Task: estimate the mBJ result for BaSrCrTaO₆ (F4̄3m, #216) (at 4 GPa) (remark: not the ground state).
Answer: magnetic moment per atom 0.3 Bohr magnetons per atom

Task: estimate the r2SCAN+rVV10 result for VTe₂ (P6̄m2, #187) (-1% biaxial strain in the (0001) plane).
Answer: magnetic moment per atom 0.3 Bohr magnetons per atom

Task: estimate the r2SCAN+rVV10 result for La2NiZn (Fm-3m) (on the lattice of Y2NiZn).
Answer: magnetic moment per atom 0.0 Bohr magnetons per atom

Task: estimate the vdW-DF-C09 result for Ni2Co3Pd (P-6m2).
Answer: magnetic moment per atom 1.1 Bohr magnetons per atom

Q: What does TASK give for MnPtBr₆ (R3̄, #148)?
A: The magnetic moment per atom is 0.0 Bohr magnetons per atom.

Task: estimate the r2SCAN meta-GGA result for LaMnCo₂ (R3̄m, #166).
Answer: magnetic moment per atom 1.5 Bohr magnetons per atom

Q: What does r2SCAN meta-GGA give for Li₃Ru (P6₃/mmc, #194)?
A: The magnetic moment per atom is 0.3 Bohr magnetons per atom.

Q: What does r2SCAN+SOC give for VFe₃Se₄ (P4̄3m, #215) (remark: doubtful)?
A: The magnetic moment per atom is 1.1 Bohr magnetons per atom.

Task: estimate the r2SCAN meta-GGA result for AuFeI₄ (I4̄, #82) (remark: not the ground state).
Answer: magnetic moment per atom 0.8 Bohr magnetons per atom

Task: estimate the r2SCAN meta-GGA result for BaMnGe (P4/nmm, #129) (-3% biaxial strain in the (100) plane).
Answer: magnetic moment per atom 1.3 Bohr magnetons per atom

Task: estimate the r2SCAN meta-GGA result for SrCo₂O₃ (Cmmm, #65) (remark: doubtful).
Answer: magnetic moment per atom 0.4 Bohr magnetons per atom

Task: estimate the LAK result for MnPd₂Pb (Fm3̄m, #225) (+2.4% biaxial strain in the (001) plane).
Answer: magnetic moment per atom 1.1 Bohr magnetons per atom

Task: estimate the DFT-LDA result for O (P4₂/mnm, #136) (at 3 GPa).
Answer: magnetic moment per atom 1.0 Bohr magnetons per atom

Task: estimate the GGA-PBEsol result for MnPd₇ (Fm3̄m, #225) (on the lattice of MnFe7) (remark: doubtful: two programs disagree under PBEsol).
Answer: magnetic moment per atom 0.5 Bohr magnetons per atom

Q: What does GGA-PBEsol give for HfFe₅ (Cmmm, #65)?
A: The magnetic moment per atom is 1.6 Bohr magnetons per atom.

Q: What does rVV10 give for Li₂ReBr₅Cl (P1, #1) (remark: not the ground state)?
A: The magnetic moment per atom is 0.3 Bohr magnetons per atom.

Task: estimate the PBEsol+SOC result for ZrPtCoZn (I4̄m2, #119).
Answer: magnetic moment per atom 0.2 Bohr magnetons per atom

Q: What does optB88-vdW give for full-Heusler Co₂FeAl (+1.5% uniaxial strain along [111])?
A: The magnetic moment per atom is 1.2 Bohr magnetons per atom.
Measurements on unstrained Co2FeAl (Fm-3m) find a saturation moment per atom of 1.38 μB (at 4.2 or 5 K).

Q: What does LDA+SOC give for cubic perovskite SrFeO₃ (-3% biaxial strain in the (110) plane)?
A: The magnetic moment per atom is 0.7 Bohr magnetons per atom.
In experiments on unstrained SrFeO3 (Pm-3m), the saturation moment per atom is 0.7 μB (in a saturating field, 4 K, pulsed-field magnetization along [111]).

Task: estimate the rev-vdW-DF2 result for CrRh₂Sn (I4/mmm, #139).
Answer: magnetic moment per atom 0.0 Bohr magnetons per atom

Task: estimate the r2SCAN meta-GGA result for FeAu2Sb (I4/mmm) (remark: not the ground state).
Answer: magnetic moment per atom 0.8 Bohr magnetons per atom

Task: estimate the PBEsol+SOC result for Heusler MnCo₂Sn (+1.12% shear strain between [110] and [001]).
Answer: magnetic moment per atom 1.3 Bohr magnetons per atom
Experimentally, unstrained MnCo2Sn (Fm-3m) has a saturation moment per atom of 1.225 μB (polycrystal, 4.2 K, magnetisation at 70 kOe).

Q: What does r2SCAN meta-GGA give for XA-type Fe₂CoSi (+1.5% biaxial strain in the (001) plane, other dimensions held)?
A: The magnetic moment per atom is 1.4 Bohr magnetons per atom.
Experimentally, unstrained Fe2CoSi (F-43m) has a saturation moment per atom of 1.22 μB (polycrystal, 5 K, SQUID magnetometry at 5 T).

Task: estimate the DFT-LDA result for Mg2Mn2SeTe3 (P-4m2) (remark: not the ground state).
Answer: magnetic moment per atom 1.2 Bohr magnetons per atom